Simulation summary

Compound  Space group  System  Functional  Remark  Result  expt.
cubic Al₃Zr  -  spin-orbit: if heavy  isotropic Eliashberg theory in r2SCAN  -  superconducting temperature by isotropic Eliashberg theory in r2SCAN, with any correction for spin-orbit coupling 0.5 K  -
rhombohedral Bi₂Te₃  -  -  rev-vdW-DF2  -  density 7.62 g/cm³; energy above competing phases -55 meV/atom  density 7.7 g/cm³ (tetradymite)
orthorhombic HgAg₃Pd₄  Pmmm  -  r²SCAN  -  bulk modulus 135 GPa  -
cubic BiSn  Fm3̄m  -  G₀W₀@r2SCAN  -  lifetime of electrons at 2 eV by G0W0 8.5 fs; inelastic mean free path of electrons at 2 eV by G0W0 14.6 nm; inelastic mean free path of electrons at 5 eV by G0W0 3.6 nm; lifetime of holes at 2 eV by G0W0 6.5 fs; inelastic mean free path of holes at 2 eV by G0W0 7.3 nm  -
SmBiO3  R-3  -  HSE  4f moments left out  net magnetic moment 0.0 μB per atom  -
orthorhombic CrMnKO₄F  Pna2₁  -  HSE  -  theoretical band gap 1.9 eV  -
monoclinic BiSe₂  C2/m  -  r2SCAN+rVV10  -  bulk modulus 32 GPa  -
cubic TiK₂TeO₆  Fm3̄m  (311) surface plane  r²SCAN  -  surface energy 0.9 J/m²  -
HfB2O5  P21/c  -  r²SCAN  -  density 6.85 g/cm³; energy above competing phases -24 meV/atom; cohesive energy 7.16 eV/atom  -
NdOBr  P4/nmm  -  r2SCAN+rVV10  4f moments left out  net magnetic moment 0.0 μB per atom  -
trigonal Hg₂AsF₆  P321  -  HSE  -  theoretical least direct gap 2.53 eV; theoretical band gap with spin-orbit coupling 2.31 eV  -
FeSi-type RuSi  P213  -  r²SCAN  -  net magnetic moment 0.0 μB per atom  -
marcasite FeS₂  -  -  HSE  -  theoretical band gap 2.2 eV  -
monoclinic TaCuCa₂O₆  P2₁/c  -  r2SCAN+U  -  theoretical least direct gap 1.31 eV; theoretical band gap with spin-orbit coupling 1.30 eV  -
triclinic ReHg₂O₅  P1̄  (011) surface plane  r²SCAN  -  surface energy 0.3 J/m²  -
tetragonal Nb₅Ba₂O₉  P4/mmm  -  r2SCAN+rVV10  -  bulk modulus 200 GPa  -
hexagonal AlV₃Ta₂  P6₃/mmc  -  GGA-PBEsol  -  volume 15 Å³ per atom  -
rhombohedral SiBCP  R3m  -  HISS  -  theoretical band gap by HISS 1.91 eV; theoretical excess of the least direct gap over the band gap by HISS 2.01 eV  -
tetragonal Mg₃S₂O₁₀H₂  P4₃2₁2  -  r²SCAN  -  volume 11 Å³ per atom  volume 10.53 Å³/atom (293 K, diffraction)
monoclinic RhSiTe  P2₁/c  -  HSEsol  -  formation energy -0.8 eV per atom  -
hexagonal Ni₂Co₃Gd  P6/mmm  -  r²SCAN  -  formation energy -0.1 eV per atom  -
tetragonal Cu₃GeS₄  I4̄2m  (102) surface plane  r2SCAN+rVV10  -  work function 5.5 eV  -
cubic IrHf₂  Fd3̄m  -  r²SCAN  -  mean ε2 of the transitions between bands from 800 to 2500 nm 35.0; mean absorption of a small sphere in water from 700 to 1350 nm 4.1 μm² per μm³; mean absorption of a small sphere in water from 400 to 700 nm 11.0 μm² per μm³  -
BaAl4GeTe8  C2  -  r²SCAN  -  shear modulus 12 GPa; Young's modulus 30 GPa  -